First-principles data

| formula | space group | case | functional | volume [Å³ per atom] | lab value |
|---|---|---|---|---|---|
| Ba2LaNbO6 | Amm2, no. 38 | - | MACE-MPA-0 (machine-learned potential) | 18.4 | Ba2LaNbO6 (C2/m): volume = 16.10 Å³/atom (diffraction) |
| Y2InN3 | P-3m1, no. 164 | external pressure of 10 GPa | r²SCAN | 13.2 | - |
| Bi3V3N8 | Pm, no. 6 | -0.8% strain applied along the [100] axis | GGA-PBE | 16.7 | - |
| ZrTi3O8 | C222, no. 21 | - | r2SCAN+rVV10 | 12.1 | - |
| BaPdZnAs2 | C2/m, no. 12 | +1.6% isotropic strain within the (001) plane | PET-OMAD-S (machine-learned potential) | 22.0 | - |
| rock-salt lead telluride | Fm-3m, no. 225 | - | GGA-PBE | 35.2 | volume = 33.73 Å³/atom (diffraction) |
| S (sulfur) | P3221, no. 154 | external pressure of 1 GPa | DFT-LDA | 19.7 | S (Fddd) at ambient pressure: volume = 25.52 Å³/atom (diffraction) |
| IrCu3Al8 | C222, no. 21 | +3% isotropic strain within the (010) plane | GGA-PBE | 15.7 | - |
| ScTaO4 (scandium tantalate) | I-4m2, no. 119 | +3% strain applied along the [100] axis | AM05 | 13.3 | - |
| SnSiO4 | P63, no. 173 | - | GGA-PBE | 19.8 | - |
| Hg2SeTe | R3m, no. 160 | - | PET-OMat-S (machine-learned potential) | 33.9 | - |
| TiIr3O8 | P2/m, no. 10 | +3% strain applied along the [001] axis | SevenNet-0 (machine-learned potential) | 11.1 | - |